DFT results

Calculations on a nanosheet of GeSe (germanium selenide) (biaxial in-plane strain ε = -1.5%) with DFT-HSE06 yield a theoretical bandgap of 1.35 eV.

Calculations on AgIn2 (I4/mcm) with rev-vdW-DF2 yield a theoretical bandgap of 0.00 eV. Experiment gives AgIn2 (I4/mcm) a band gap of 0 eV (C16, a metal, no gap).

Calculations on CdZnSSe (P3m1) with HSE06+D3(BJ) yield a theoretical bandgap of 1.90 eV. As measured, Cd0.5Zn0.5S0.5Se0.5 (wurtzite, P63mc) has a band gap of 2.43 eV (film, 300 K, optical transmission).

With DFT-HSE06, we obtain for YSc4InN6 (Cm) a theoretical bandgap of 1.61 eV.

Calculations on a nanosheet of InS (indium monosulfide) with LDA (VWN) yield a theoretical bandgap of 1.92 eV.

With HSE06@PBE, we obtain for Ba2BiNbO6 (Amm2) a theoretical bandgap of 1.59 eV. Experiment gives Ba2BiNbO6 (double perovskite, R-3) a band gap of 2.8 eV (film, 300 K, UV-vis-NIR absorption).

With DFT-PBEsol, we obtain for MnTiO3 (R3c) a theoretical bandgap of 0.83 eV.

With DFT-HSE06, we obtain for Sn2GeSiO8 (Cmm2) a theoretical bandgap of 3.29 eV.

Calculations on LiAlO2 (lithium aluminate) (R3m) (P = 4.5 GPa) with DFT-PBE yield a theoretical bandgap of 5.68 eV.

Calculations on O3-sodium cobalt oxide (R-3m) (ε_[1-100] = +3%, uniaxial) with GW (G0W0@PBEsol) yield a theoretical bandgap of 1.51 eV.

With DFT (LDA), we obtain for InAlO3 (R32) ((10-10) in-plane biaxial strain of +2%) a theoretical bandgap of 2.34 eV.

Calculations on V3W4N7 (P3m1) (ε_[0001] = +0.8%, uniaxial) with DFT-PBEsol yield a theoretical bandgap of 0.00 eV.

With HSE06@PBE, we obtain for GaAlB2N4 (Cm) (biaxially strained by -3% in the (100) plane, cell otherwise fixed) a theoretical bandgap of 5.55 eV.

With HSE06@PBE, we obtain for high quartz (silica) a theoretical bandgap of 7.38 eV. When SiO2 (phase not stated) is measured, the band gap is 9.0 eV (300 K).

Calculations on Ga3P2As (P3m1) with HSE06@PBE yield a theoretical bandgap of 2.04 eV.

With r²SCAN+D4, we obtain for InGa2AlSe4 (P3m1) ((0001) in-plane biaxial strain of +1%) a theoretical bandgap of 1.06 eV.

Calculations on Na2AuP (Cmcm) (ε_[001] = +0.5%, uniaxial) with GW (G0W0@PBE) yield a theoretical bandgap of 0.56 eV.

Calculations on TiNbN2 (C2/m) (-0.8% uniaxial strain along [100]) with DFT (LDA) yield a theoretical bandgap of 0.00 eV.

With HSEsol, we obtain for ZnSiN2 (zinc silicon nitride) (P3m1) a theoretical bandgap of 1.86 eV.

Calculations on Sc3AlO6 (R3) with DFT-HSE06 yield a theoretical bandgap of 6.18 eV.

Calculations on LaYAl4 (F-43m) with DFT-PBE yield a theoretical bandgap of 0.00 eV.

Calculations on In2BNAs2 (P3m1) (P = 4.5 GPa) with r²SCAN+rVV10 yield a theoretical bandgap of 0.00 eV.

Calculations on IrAl (P6_3/mmc) with DFT-PBE yield a theoretical bandgap of 0.00 eV.

With HSE06@PBE, we obtain for ZnSiO3 (zinc metasilicate) (C2/m) ((010) in-plane biaxial strain of -2.4%) a theoretical bandgap of 4.83 eV.